DFT results

Calculations on TiSnO4 [I-4m2] with PBEsol+U (remark: without LO-TO splitting) yield a highest optical phonon frequency at Γ of 746 cm^-1.
Calculations on Pt3Cu2Ge [Cmmm, orthorhombic] with HSEsol (remark: without LO-TO splitting) yield a highest optical phonon frequency at Γ of 222 cm^-1.
Calculations on double perovskite Ca3WO6 with PET-MAD-S 1.6 (machine-learned potential) yield a cell volume per atom of 12.8 Å³ per atom. Experimentally, Ca3WO6 (P21/c) has a volume of 12.91 Å³/atom (diffraction).
With TPSS, we obtain for Hf4RhIn [P4/mmm, tetragonal] a cell volume per atom of 20.1 Å³ per atom.
Calculations on Ti5AlC2 [P-6m2, hexagonal] with OFR2 (remark: doubtful: it includes the strain energy of another functional's geometry) yield an E_form of -0.67 eV per atom.
With DFT-LDA, we obtain for InAlO2 [P63/mmc, hexagonal] an E_form of -2.49 eV per atom.
With BEEF-vdW, we obtain for TiMo5Pt2 [P-4m2, tetragonal] a density of states within about 0.2 eV of the Fermi energy of 1.150 states/eV per atom.
Calculations on 27R-SiC [R3m, rhombohedral] with HSE06 hybrid DFT yield a calculated Eg (direct) of 4.210 eV. As measured, SiC (cubic, F-43m) has a smallest direct gap of 6.0 eV (300 K).
Calculations on Ba2SiS2Se2 [P21/m, monoclinic] with DFT (PBEsol) yield an E_form of -1.61 eV per atom.
Calculations on CoNiGeSi3 [R3m, rhombohedral] (+0.8% uniaxial strain along [0001]) with DFT (PBEsol) yield a lowest zone-center optical phonon frequency (negative if imaginary) of 103.3 cm^-1.
With r2SCAN meta-GGA, we obtain for Pb2Mg2STe2Se [Amm2, orthorhombic] an E_form of -0.85 eV per atom.
Calculations on cubic Na3Sb (+2.25% biaxial strain in the (001) plane) with DFT-LDA yield a cell volume per atom of 24.6 Å³ per atom. Measurements on unstrained Na3Sb (P63/mmc) find a volume of 29.48 Å³/atom (diffraction).
Calculations on AgCu [P63/mmc, hexagonal] with r2SCAN meta-GGA yield a resistivity–mean free path product in the basal plane of 13.69 10⁻¹⁶ Ω m² and a c-axis resistivity scaling figure of merit (ρ0λ) of 10.25 10⁻¹⁶ Ω m².
With DFT (PBEsol), we obtain for SrAl4O7 [C2/c, monoclinic] a static εr of 8.3.
Calculations on PNO2F6 [C2/m, monoclinic] with rVV10 yield a lattice constant b of 5.615 angstrom, a unit-cell edge length c of 4.876 angstrom, a crystal density of 2.669 g/cm³, an average nearest-neighbor distance of 1.491 angstrom and an angle β between the conventional lattice vectors a and c of 91.08 °.
With PET-OMat-S+D3(BJ) (machine-learned potential), we obtain for SrCaO2 [R-3m] a bulk modulus K of 99 GPa.
With r2SCAN meta-GGA, we obtain for Rb4HICl2 [Cmmm] a calculated band-gap energy of 4.29 eV.
Calculations on RuRhGa2 [P4/mmm, tetragonal] with r2SCAN meta-GGA yield a crystal density of 10.58 g/cm³, an average nearest-neighbor distance of 2.597 angstrom, an a of 4.229 angstrom, a unit-cell edge length c of 3.015 angstrom and a mean distance between the gallium site and the 8 closest atoms of 2.597 angstrom.
With DFT (PBEsol), we obtain for Cs2Rb2BeAsP [R3m, rhombohedral] (+1.5% biaxial strain in the (0001) plane) (remark: doubtful) a static εr of 9.4.
Calculations on BaTiN2 [P4/nmm, tetragonal] with DFT (PBEsol) yield a shear modulus (VRH average) of 49.45 GPa, a Young's modulus (Voigt–Reuss–Hill average) of 129.6 GPa, an elastic constant C11 of 197.2 GPa, an elastic constant C12 of 141.3 GPa and an elastic constant C13 of 64.90 GPa.
With r2SCAN+D3(BJ), we obtain for Rb2Sc2F4BrCl3 [I4mm, tetragonal] (remark: doubtful) a hole effective mass mh* harmonically averaged over directions of 2.017 m_e.
With DFT (PBEsol), we obtain for Ta2WV [P4/mmm, tetragonal] a ⟨ρλ⟩ (orientational average) of 4.929 10⁻¹⁶ Ω m², a resistivity–mean free path product in the basal plane of 4.856 10⁻¹⁶ Ω m², a c-axis resistivity scaling figure of merit (ρ0λ) of 5.083 10⁻¹⁶ Ω m², a Hill-averaged Poisson ratio of 0.370, a longitudinal wave speed cL in a polycrystal of 4.497 km/s and a transverse sound velocity vt of the polycrystalline aggregate of 2.039 km/s.
With DFT (PBEsol), we obtain for Lu3N2 [P-3m1, trigonal] (on the lattice of Sc3N2) an electrical resistivity at 300 K of 12.7 μΩ·cm.
Calculations on Ca2NI [P63/mmc] with DFT (PBEsol) yield a static εr of 14.8.
Calculations on Ba2TiOS3 [Immm, orthorhombic] with MACE-MPA-0 (machine-learned potential) yield a bulk modulus K of 60 GPa.
With SCAN+rVV10, we obtain for InAl4N5 [R-3m, rhombohedral] a calculated Eg (direct) of 3.811 eV. Experimentally, Al0.8In0.2N (alloy, P63mc) has a band gap of 4.24 eV (film, along c, 300 K, spectroscopic ellipsometry).
Calculations on L10 MnNi [P4/mmm, tetragonal] with DFT (PBEsol) yield a density of states within about 0.2 eV of the Fermi energy of 0.770 states/eV per atom, an average Fermi velocity of 3.412 10⁵ m/s, a spin polarization near EF of -65.13 % and a largest local magnetic moment (spin contribution) of 3.429 μB.
Calculations on BaSr3Pt4Ni4 [Pmm2] with MACE-MPA-0 (machine-learned potential) yield an E_form of -0.46 eV per atom.
Calculations on AlB3AsSb3 [Pmm2] with r2SCAN meta-GGA (remark: without LO-TO splitting) yield a highest optical phonon frequency at Γ of 605 cm^-1.
Calculations on Au4Al3 [I4/mmm, tetragonal] with vdW-DF-cx yield a calculated band-gap energy of 0.00 eV.
Calculations on MgZn4O5 [I4/mmm, tetragonal] with HSE06 hybrid DFT yield a cell volume per atom of 9.7 Å³ per atom.
Calculations on YAu2Zn3 [P6/mmm, hexagonal] with HSE06 hybrid DFT yield a density of states within about 0.2 eV of the Fermi energy of 0.299 states/eV per atom.